DFT results

| Crystal | Symmetry | Case | Method | Volume [A^3/atom] | observed |
|---|---|---|---|---|---|
| Zn3As2 | P42/nmc | - | PET-OMat-S (machine-learned potential) | 21.1 | volume 20.33 Å³/atom (diffraction) |
| Pb2GaSbO6 | P4/mmm | - | DFT (PBE) | 13.0 | - |
| Ga4Se3S | P3m1 | - | PBE+D3(BJ) | 23.8 | - |
| Cu6Hg3As4S12 | R3 | -1.5% strain applied along the [0001] axis | DFT (PBEsol) | 19.7 | unstrained Cu6Hg3As4S12 (R3): volume 20.31 Å³/atom (diffraction) |
| intermetallic Au3InSn4 | P-3m1 | - | DFT (PBEsol) | 24.1 | - |
| CdHgSTe | P4/mmm | - | RPBE | 25.5 | - |
| Li2TaSbO6 | R-3 | - | SevenNet-0 (machine-learned potential) | 10.8 | - |
| WMo4As4P | Cm | +2.4% biaxial strain parallel to (001) | PET-MAD-S 1.6 (machine-learned potential) | 16.4 | - |
| cubic ZnSe | - | -1% biaxial strain parallel to (001) | DFT (PBEsol) | 22.2 | unstrained ZnSe (F-43m): volume 22.76 Å³/atom (diffraction) |
| HfTaSiGe | Pmn21 | - | PET-OMat-S (machine-learned potential) | 17.7 | - |
| ScIn2P2Bi | P-6m2 | - | DFT-LDA | 28.4 | - |
| MgHgCl4 (magnesium mercury chloride) | P-4m2 | - | PBE+D3(BJ) | 27.0 | - |